Simulation summary

Calculations on Nb3W2Mo3 [Immm] with HLE17 yield an electronic density of states near the Fermi level (within about 0.2 eV) of 0.512 states/eV per atom.
Calculations on MgTl2P2 [P63/mmc] with GGA-PBEsol yield an electronic density of states near the Fermi level (within about 0.2 eV) of 0.218 states/eV per atom, a Hill-averaged shear modulus G_H of 21.79 GPa, a Young's modulus (Voigt–Reuss–Hill average) of 57.27 GPa, an elastic stiffness coefficient c11 of 87.22 GPa, an elastic stiffness coefficient c12 of 32.52 GPa and an elastic stiffness coefficient c13 of 30.18 GPa.
Calculations on gold nickel antimonide (Au₅NiSb) [P4/mmm, tetragonal] (lattice fixed to that of Au₅NiAs) with LDA yield an electronic density of states near the Fermi level (within about 0.2 eV) of 0.464 states/eV per atom.
With r²SCAN, we obtain for Sc₄Pt₃Zn intermetallic [P4/mmm, tetragonal] ((001) in-plane biaxial strain of -1.6%) an electronic density of states near the Fermi level (within about 0.2 eV) of 0.550 states/eV per atom and a half-trace of the in-plane stress tensor (compression negative) of -3.053 GPa.
Calculations on AuAg₆ intermetallic [R-3m, rhombohedral] (P = 7.5 GPa) with r²SCAN yield an electronic density of states near the Fermi level (within about 0.2 eV) of 0.259 states/eV per atom.
Calculations on Ca₂Pt₂Ga intermetallic [Immm, orthorhombic] with r²SCAN yield an electronic density of states near the Fermi level (within about 0.2 eV) of 0.394 states/eV per atom, a Hill-averaged shear modulus G_H of 38.83 GPa, a Young's modulus (Voigt–Reuss–Hill average) of 101.6 GPa, a ν_VRH of 0.308, a polycrystalline P-wave velocity of 4.057 km/s and an aggregate shear-wave velocity V_S of 2.138 km/s.
With optPBE-vdW, we obtain for Pt₄Rh intermetallic [I4/m, tetragonal] an electronic density of states near the Fermi level (within about 0.2 eV) of 1.995 states/eV per atom.
Calculations on IrNiPd₄ intermetallic [Amm2, orthorhombic] with r²SCAN yield an electronic density of states near the Fermi level (within about 0.2 eV) of 1.063 states/eV per atom, a spin polarization P close to the Fermi level of -25.32 % and a maximum atom-resolved spin moment of 1.180 μ_B.
Calculations on Ta4Mo3 [C2/m] (+1% biaxial strain in the (001) plane) with SOGGA11 yield an electronic density of states near the Fermi level (within about 0.2 eV) of 0.691 states/eV per atom, an E_strained − E_unstrained of 3.240 meV atom⁻¹ and a half-trace of the in-plane stress tensor (compression negative) of 3.305 GPa.
With r2SCAN+rVV10, we obtain for platinum silver bromide (PtAgBr₆) [C2/m, monoclinic] an electronic density of states near the Fermi level (within about 0.2 eV) of 0.396 states/eV per atom.
With r²SCAN, we obtain for barium tungsten arsenide (BaWAs₃) [C2/m, monoclinic] an electronic density of states near the Fermi level (within about 0.2 eV) of 0.359 states/eV per atom.
Calculations on L10 CoPt [P4/mmm, tetragonal] (shear strain of +1.12% between the [100] and [001] directions) with GGA-PBEsol yield an electronic density of states near the Fermi level (within about 0.2 eV) of 1.099 states/eV per atom, an avg. Fermi velocity v_F of 3.845 10⁵ m/s, a spin polarization P close to the Fermi level of -62.03 %, a maximum atom-resolved spin moment of 1.800 μ_B, an E_strained − E_unstrained of 0.752 meV atom⁻¹ and a shearing stress (τ) of 1.688 GPa. Measurements on CoPt (P4/mmm) find an ordered moment of 1.7 μB (for Co, on a powder).
Calculations on TaSbRh₆ [P4/mmm, tetragonal] with WC yield an electronic density of states near the Fermi level (within about 0.2 eV) of 0.615 states/eV per atom.
With LAK, we obtain for iron sulfide (FeS) [P6₃/mmc, hexagonal] an electronic density of states near the Fermi level (within about 0.2 eV) of 0.617 states/eV per atom.
With GGA-PBEsol, we obtain for PtPd₂Cu intermetallic [P4/mmm, tetragonal] an electronic density of states near the Fermi level (within about 0.2 eV) of 0.942 states/eV per atom, an avg. Fermi velocity v_F of 3.957 10⁵ m/s, a Hill-averaged shear modulus G_H of 66.10 GPa, a Young's modulus (Voigt–Reuss–Hill average) of 179.9 GPa, an elastic stiffness coefficient c11 of 267.9 GPa and an elastic stiffness coefficient c12 of 177.7 GPa.
Calculations on HfMoSi₃C₅ [P3m1, trigonal] with SCAN+rVV10 (remark: doubtful: the average over energy may be far from the value at the Fermi level itself, and can even change the other way) yield an electronic density of states near the Fermi level (within about 0.2 eV) of 0.365 states/eV per atom.
Calculations on chromium cobalt carbide (Cr₂Co₂C) [R-3m, rhombohedral] with r²SCAN yield an electronic density of states near the Fermi level (within about 0.2 eV) of 0.851 states/eV per atom, a spin polarization P close to the Fermi level of -3.15 % and a maximum atom-resolved spin moment of 1.920 μ_B.
With rev-vdW-DF2, we obtain for GeS [Pmma, orthorhombic] an electronic density of states near the Fermi level (within about 0.2 eV) of 0.082 states/eV per atom.
Calculations on TaCr₂BC [Pmc2₁, orthorhombic] (lattice fixed to that of TaMo₂BC) with r²SCAN yield an electronic density of states near the Fermi level (within about 0.2 eV) of 0.620 states/eV per atom, a spin polarization P close to the Fermi level of 40.75 % and a maximum atom-resolved spin moment of 1.705 μ_B.
With MN15-L, we obtain for hexagonal WC [P-6m2, hexagonal] (ε_[1-100] = +1.2%, uniaxial) an electronic density of states near the Fermi level (within about 0.2 eV) of 0.131 states/eV per atom.
Calculations on TiNb₂CoCu₆ intermetallic [P4mm, tetragonal] with LDA yield an electronic density of states near the Fermi level (within about 0.2 eV) of 0.755 states/eV per atom.
Calculations on iron silicide (Fe₂Si) [P-62m, hexagonal] (P = 1.5 GPa) with r²SCAN yield an electronic density of states near the Fermi level (within about 0.2 eV) of 0.474 states/eV per atom, a spin polarization P close to the Fermi level of -61.77 % and a maximum atom-resolved spin moment of 2.556 μ_B.
Calculations on Mn₅Fe₂Ni₃ intermetallic [P4/mmm, tetragonal] with WC yield an electronic density of states near the Fermi level (within about 0.2 eV) of 0.891 states/eV per atom, a spin polarization P close to the Fermi level of 18.37 % and a maximum atom-resolved spin moment of 3.501 μ_B.
Calculations on ordered Sn₀.₅Si₀.₅C [R3m, rhombohedral] with OFR2 yield an electronic density of states near the Fermi level (within about 0.2 eV) of 0.220 states/eV per atom.